DFT results

silver dicyanamide [No. 62] by PBEsol (remark: without LO-TO splitting) -> highest Γ-point phonon frequency 2337 1/cm
Sc5C3N [No. 186] by evGW0@r²SCAN -> calculated band gap Eg 0.63 eV
NiAs-type niobium monosulfide, +1.5% biaxial strain in the (10-10) plane by HSE06 -> lowest Γ-point phonon frequency excluding acoustic modes (imaginary reported as negative) 138.5 1/cm
Zr2Hf [No. 191] by HISS -> density of states within about 0.2 eV of the Fermi energy 0.506 states/eV per atom, average Fermi velocity 3.503 10⁵ m/s
OsAlO4 [P21/c] by PBEsol+SOC -> density of states within about 0.4 eV of the Fermi energy 0.503 states/eV per atom, largest local spin magnetic moment μ_spin 0.290 μ_B, largest orbital moment magnitude on any atom 0.017 μ_B
In4Cu2SbPS4 [No. 21] by N12-SX -> calculated minimum vertical band gap 0.601 eV
Ga7P3As4 [No. 160] by PET-OMAD-S (machine-learned potential) -> E_form -0.34 eV per atom
Sn3S2Se4 [No. 164] by HLE17 -> calculated minimum vertical band gap 1.224 eV
Hg2SiSeS3 [No. 1] by r2SCAN -> cell volume per atom 24.2 A^3/atom
Ga2Na2TeSe3 [No. 5] by HSE06 -> calculated minimum vertical band gap 2.678 eV
Sn2Pb3MgSe6 [No. 156] by N12 -> cell volume per atom 26.7 A^3/atom
PdAg [No. 156] by HSEsol+SOC -> density of states within about 0.2 eV of the Fermi energy 0.458 states/eV per atom, average Fermi velocity 6.265 10⁵ m/s
Au3TaTe4 [P-43m] by PET-OMat-S (machine-learned potential) -> Voigt–Reuss–Hill shear modulus 12.29 GPa, Hill Young's modulus EH 30.87 GPa, elastic modulus C11 36.23 GPa, elastic modulus C12 13.54 GPa, elastic modulus C44 12.96 GPa, isotropic Poisson ratio (VRH) 0.256
Ga4Te3Se [P3m1] by r²SCAN+D3(BJ) -> direction-averaged hole mass mh (harmonic mean) 0.262 m_0
BaO3 [No. 41] by PBEsol -> lowest Γ-point phonon frequency excluding acoustic modes (imaginary reported as negative) 50.53 1/cm, ⟨ε∞⟩ 3.249, zero-frequency electronic refractive index (directional average) 1.803
Co3AlCa4O10 [No. 8] by HSE06 -> calculated band gap Eg 0.00 eV
zirconium monosulfide [No. 129] by GFN1-xTB (tight binding) -> cell volume per atom 20.1 A^3/atom; vs observed: volume 19.88 Å³/atom (diffraction)
ScYRb2S4 [No. 164] by HSE06 -> calculated minimum vertical band gap 3.726 eV
Ga2CaS2Se2 [No. 66] by HSE12 (remark: without LO-TO splitting) -> highest Γ-point phonon frequency 392 1/cm
Ta2CoAl3 [R-3m] by PBEsol -> lowest Γ-point phonon frequency excluding acoustic modes (imaginary reported as negative) 105.7 1/cm
Zn3S2Te [No. 44] by PBEsol -> B0 67 GPa
AlSc5N6 [No. 10] by r2SCAN -> E_form -2.01 eV per atom
MgCs2H4 [No. 139] by r²SCAN+D4 -> cell volume per atom 19.1 A^3/atom; vs observed: MgCs2H4 (Pnma): volume 23.59 Å³/atom (diffraction)
BiBa3O [No. 221] by r2SCAN -> isotropic Poisson ratio (VRH) 0.261, aggregate compressional wave velocity VP 3.308 km s⁻¹, transverse elastic wave velocity in the polycrystal 1.881 km s⁻¹, Debye temperature from elastic constants 195.6 K